DFT results

[HSE06 hybrid DFT] Ba2BiTaO6 (C2/m), -1% uniaxial strain along [100]: calculated smallest direct gap = 3.485 eV [lab value: Ba2BiTaO6 (R-3): band gap 3.2 eV (film, 40 nm, optical absorption)]
[DD-RSH-CAM] cubic argon (Ar) (Fm-3m), at p = 2 GPa: calculated smallest direct gap = 14.54 eV [lab value: Ar (solid, Fm-3m) at ambient pressure: band gap 14.16 eV (4.2 K, exciton absorption series limit)]
[PBEsol0] rhombohedral InGaMgO4 (R3m), +1.6% biaxial strain in (0001), no Poisson relaxation: calculated smallest direct gap = 4.235 eV
[HSE06 hybrid DFT] hexagonal KBaAs (P-62m): calculated smallest direct gap = 1.189 eV
[r2SCAN meta-GGA] hexagonal barium aluminate (BaAl2O4) (P6_322), +1.2% uniaxial deformation along [0001]: calculated smallest direct gap = 4.694 eV [lab value: BaAl2O4 (P63): optical gap 6.5 eV (roughly, at 10 K, by ultraviolet excitation spectroscopy, on a powder)]
[GW (G₀W₀@HSE06)] trigonal Sn2Pb2SSe3 (P3m1), at p = 3 GPa: calculated smallest direct gap = 0.907 eV
[HSE06 hybrid DFT] TiZrO4 (C2/m), -3% uniaxial strain along [001]: calculated smallest direct gap = 4.876 eV, median energy of the optical transitions = 8.844 eV [lab value: unstrained TiZrO4 (alloy, Pbcn): band gap 3.65 eV (diffuse reflectance at room temperature)]
[HSE06 hybrid DFT] trigonal CsGeO6Cl (P312), +0.8% uniaxial deformation along [11-20]: calculated smallest direct gap = 4.336 eV, energy relative to the unstrained cell = 0.417 meV/atom, uniaxial stress, positive in tension = 1.327 GPa
[HSE06 hybrid DFT] Sn4Pb4SeSTe6 (P-1): calculated smallest direct gap = 0.569 eV
[DFT-LDA] cubic aluminum nitride (F-43m), [110]–[001] shear strain: +3%: calculated smallest direct gap = 4.071 eV [lab value: AlN (F-43m): smallest direct gap 5.93 eV (film, spectroscopic ellipsometry)]
[HISS] triclinic C17H13F3O5S (P-1), at p = 2 GPa: calculated smallest direct gap = 2.491 eV, hole mass (harmonic mean over directions) = 1.469 m_e
[HSE06 hybrid DFT] Pb3MgSe4 (R-3m): calculated smallest direct gap = 0.921 eV
[HSE06@PBE] orthorhombic RbTe (Pbam), +0.8% uniaxial deformation along [100]: calculated smallest direct gap = 1.718 eV
[HSE06+D3(BJ)] monoclinic C10H10F4N2Zn (P2_1/c): calculated smallest direct gap = 3.903 eV, hole mass (harmonic mean over directions) = 4.291 m_e
[r²SCAN+D3(BJ)] rhombohedral KHBr2 (R-3m): calculated smallest direct gap = 5.341 eV
[HSE06 hybrid DFT] CsSiS3 (P-1): calculated smallest direct gap = 3.499 eV